DFT results

| Crystal | Space group | System | expt. | Theory | Remark | Computed bandgap energy [eV] |
|---|---|---|---|---|---|---|
| LaSO | Cmce | +3.6% shear strain between [100] and [001] | unstrained LaSO (Cmce): band gap = 2.56 eV (powder, diffuse reflectance) | hybrid DFT (HSE06) | - | 2.54 |
| Al5InP2As4 | No. 156 | under uniaxial strain of +2% in the [1-100] direction, other dimensions fixed | - | hybrid DFT (HSE06) | - | 1.45 |
| Zr3S3Se2Te | P3m1 | - | - | DFT-PBEsol | - | 0.00 |
| ZrNbCAs | No. 164 | P-3m1 ordered phase, 10% dissimilar pairs | - | DFT (r2SCAN) | - | 0.00 |
| SrZnGa2 | No. 63 | - | - | mBEEF | - | 0.00 |
| Mn5Ga | Cmmm | +1% biaxial strain in the (001) plane | - | DFT (r2SCAN) | doubtful | 0.00 |
| BaAg2GeSe2Te2 | No. 42 | constrained to the BaAg2SiSe2Te2 lattice | - | hybrid DFT (HSE06) | - | 0.87 |
| CdHgZn8Se6Te4 | C2 | - | - | hybrid DFT (HSE06) | - | 1.47 |
| Hf2Al2C3 | No. 12 | - | - | SG4 | - | 0.00 |
| RuAl2Mo2C5 | No. 160 | - | - | DFT (r2SCAN) | - | 0.00 |
| HfZrCu2Ga2 | No. 187 | P-6m2 ordered phase, 75% dissimilar pairs | - | hybrid DFT (HSE06) | - | 0.00 |
| Ba2BiTaO6 | No. 148 | pressure: 2 GPa | Ba2BiTaO6 (R-3): band gap = 3.2 eV (film, 40 nm, optical absorption) | DD-RSH-CAM | - | 4.14 |
| Pb2GeF8 | No. 12 | - | - | evGW0@r²SCAN | - | 7.81 |
| Mo2Cu3Ni3 | No. 187 | under +3.6% shear between [0001] and [11-20] | - | DFT-PBEsol | - | 0.00 |
| SrSnTi2O6 | R3 | - | - | evGW0@r²SCAN | - | 4.24 |
| InGa4AlN6 | Pmm2 | - | - | HSEsol | - | 2.52 |